We ran PET-MAD-S 1.6 (machine-learned potential) on ScAuGe [F-43m] and found that its polycrystalline longitudinal elastic wave velocity vl is 4.197 km s⁻¹, its speed of sound (shear waves, polycrystal) is 2.111 km s⁻¹ and its Debye temperature derived from elastic moduli is 258.4 K.
We ran PET-OMat-S (machine-learned potential) on Heusler Co2GaMn [Fm-3m] and found that its polycrystalline longitudinal elastic wave velocity vl is 6.179 km s⁻¹, its speed of sound (shear waves, polycrystal) is 3.406 km s⁻¹ and its Debye temperature derived from elastic moduli is 500.4 K. Measurements on Co2GaMn (Fm-3m) find a Debye temperature of 360 K (L21 full Heusler, single crystal, calorimetric, specific heat).